## Ni3Fe2TiO8 [P4332, cubic]
a Pourbaix diagram (r²SCAN+U, with tabulated energies of ions and oxides) results
largest share of its atoms other than O and H that dissolve or leave as gas at pH 14 from 0.6 to 1.5 V: 33 %
volume of the solids with oxygen that it turns into where it is least stable at pH 14 from 0.6 to 1.5 V, over its own: 1.2
largest driving force to decompose in water at pH 14 from 0.6 to 1.5 V: 0.07 eV per atom